Computed values

According to rigid-ion Morse (force field), MgZnGeO4 (space group No. 24) (ε_[010] = +1.2%, uniaxial) has an energy relative to the unstrained cell of 0.251 meV/atom and a uniaxial stress, positive in tension of 0.554 GPa.
According to r2SCAN, ordered Sn0.125Si0.875C (space group No. 156) (biaxial ε∥ = -1.6%, (0001) plane) has a lattice constant a of 3.087 Å, a lattice constant c of 20.71 Å, a density of 3.996 g/cm³, a mean distance to the nearest neighbour of 1.889 Å, a shortest distance from C to its first shell of neighbours of 1.839 Å and a longest distance from C to its first shell of neighbours of 2.029 Å.
According to PW91, Ni6ZnAlC2 (space group P4/mmm) has a density of states within about 0.2 eV of the Fermi level of 0.535 states/eV per atom.
Experimentally, FeNi (P4/mmm) has a volume of 11.49 Å³/atom (diffraction). At the PBEsol level, FeNi (space group No. 166) shows a volume of 10.8 Å³ per atom.
At the LDA level, ordered W0.25Mo0.75N (space group No. 187) shows a lattice constant a of 2.816 Å, a lattice constant c of 22.57 Å, a density of 11.31 g/cm³ and a mean distance to the nearest neighbour of 2.139 Å.
At the PBEsol level, Mg2ZnO3 (space group No. 187) (ε_[1-100] = -1.2%, uniaxial) shows an energy relative to the unstrained cell of 0.466 meV/atom and a uniaxial stress, positive in tension of -0.983 GPa.
According to MACE-MPA-0+D3(BJ) (machine-learned potential), ordered GaTe0.5Se0.5 (space group No. 156) has a volume of 26.9 Å³ per atom.
According to rSCAN, KCeHf2O6 (space group No. 38) (external pressure of 15 GPa) has a net moment of 0.10 μB per atom.
In the lab, SiC (R3m) at ambient pressure shows a volume of 10.33 Å³/atom (diffraction). According to GFN1-xTB (tight binding), SiC (space group No. 194) (external pressure of 4 GPa) has a volume of 13.5 Å³ per atom.
At the PBE level, BaZrAu4Al4 (space group No. 99) (external pressure of 6 GPa) shows a change in volume of -5.913 %.
According to HSE03, ordered Mg0.5Zn0.5Ge2O5 (space group No. 38) has a calculated band gap of 3.14 eV.
At the r2SCAN level, Zn3Bi (space group No. 139) shows a density of states within about 0.2 eV of the Fermi level of 0.290 states/eV per atom and a mean Fermi velocity of 13.73 10⁵ m/s.
At the HSE06@PBE level, B5N2P3 (space group No. 44) (biaxial ε∥ = +2%, (010) plane) shows a calculated band gap of 1.57 eV.
At the PBEsol level, ZnGe4S5 (space group No. 139) (external pressure of 4 GPa) shows a volume of 17.5 Å³ per atom.
At the PBEsol level, SrYCo4C4 (space group No. 22) shows a lattice constant a of 5.802 Å, a lattice constant b of 8.634 Å, a lattice constant c of 8.957 Å, a density of 6.814 g/cm³, a mean distance to the nearest neighbour of 2.053 Å and a shortest distance from C to its first shell of neighbours of 1.873 Å.
According to PBE, WRuIr2O8 (space group No. 65) has a lattice constant a of 6.504 Å, a lattice constant b of 6.642 Å, a lattice constant c of 6.188 Å, a density of 9.907 g/cm³, a mean distance to the nearest neighbour of 1.964 Å and a shortest distance from Ir to its first shell of neighbours of 2.007 Å.
Experimentally, InTe (tetragonal TlSe-type, I4/mcm) has a band gap of 0.4 eV (77 K, scanning tunnelling spectroscopy). At the PBE level, InTe (space group No. 58) shows a calculated band gap of 0.31 eV.
At the LAK level, B1 GeC (biaxial ε∥ = +3%, (001) plane) shows a volume of 10.8 Å³ per atom.
According to r²SCAN+rVV10, WReS2Te2 (space group No. 187) has a density of states within about 0.2 eV of the Fermi level of 0.376 states/eV per atom.
According to MACE-MPA-0 (machine-learned potential), ordered HgS0.25Se0.5Te0.25 (space group No. 156) has a lowest optical phonon at the zone centre (negative if imaginary) of 12.67 cm⁻¹.
At the r2SCAN level, Ta3V2N5 (space group No. 38) shows a density of 11.94 g/cm³, a mean distance to the nearest neighbour of 2.153 Å, a lattice constant a of 2.800 Å, a lattice constant b of 2.877 Å, a lattice constant c of 24.68 Å and a mean distance from the V site to its 6 nearest neighbours of 2.145 Å.
At the SCAN level, NaZn4As3 (space group P4/mmm) (remark: doubtful: it includes the strain energy of another functional's geometry) shows an energy of formation of -0.24 eV per atom.
At the PBE level, TiSiO4 (space group C2) shows a density of 2.028 g/cm³, a mean distance to the nearest neighbour of 1.705 Å, a lattice constant a of 9.225 Å, a lattice constant b of 5.328 Å, a lattice constant c of 9.326 Å and a β of the conventional cell of 90.22 °.
At the PBE level, Ta3RuCo2Si3 (space group Pmma) shows an energy of formation of -0.46 eV per atom.
At the LDA level, WMo3S3Se5 (space group P3m1) (+1.5% shear strain between [0001] and [1-100]) shows a calculated band gap of 0.20 eV.
Experiment gives InSb (F-43m) a = 6.479 Å (zincblende) and a density of 5.775 g/cm³ (298 K). At the PBE level, InSb-I shows a lattice constant a of 6.636 Å, a density of 5.377 g/cm³, a mean distance to the nearest neighbour of 2.873 Å, a shortest distance from Sb to its first shell of neighbours of 2.873 Å and a longest distance from Sb to its first shell of neighbours of 2.873 Å.
As measured, GaAs (F-43m) has a Knoop hardness of 750 kgf/mm² (cubic, 298 K), a longitudinal speed of sound of 5.2 km/s (293 K), a transverse speed of sound of 3.35 km/s (300 K) and a Debye temperature of 345 K (zincblende, 0 K, from elastic constants). At the GFN1-xTB (tight binding) level, zinc-blende GaAs (space group No. 216) shows a Vickers hardness (empirical estimate) of 4.457 GPa, a longitudinal speed of sound in a polycrystal of 4.371 km/s, a transverse speed of sound in a polycrystal of 2.433 km/s and an elastic Debye temperature of 279.3 K.
Experimentally, SrFeO3 (Pm-3m) has an ordered moment of 2.7 μB (cubic perovskite, for Fe, 77 K, stoichiometric, helical order). According to r2SCAN, cubic perovskite SrFeO3 (space group Pm-3m) has a density of states within about 0.2 eV of the Fermi level of 0.177 states/eV per atom, a spin polarisation near the Fermi level of -0.63 % and a largest spin moment on one atom of 3.241 μB.
According to rSCAN, InBN2 (space group No. 156) has a hole mass (harmonic mean over directions) of 0.390 m_e.
Measurements on KNO2 (Cm) find a volume of 18.41 Å³/atom (diffraction). At the PBEsol level, KNO2 (space group Cm) shows a volume of 18.4 Å³ per atom.
According to PBE, TaVC2 (space group No. 123) has a density of states within about 0.2 eV of the Fermi level of 0.508 states/eV per atom, a mean Fermi velocity of 5.179 10⁵ m/s, a shear modulus (Hill average) of 211.6 GPa, a Young's modulus (Hill average) of 516.5 GPa, an elastic constant C11 of 588.2 GPa and an elastic constant C12 of 204.2 GPa.
At the PBEsol level, PrBi2O4I (space group No. 123) (external pressure of 12 GPa) shows a net moment of 0.23 μB per atom.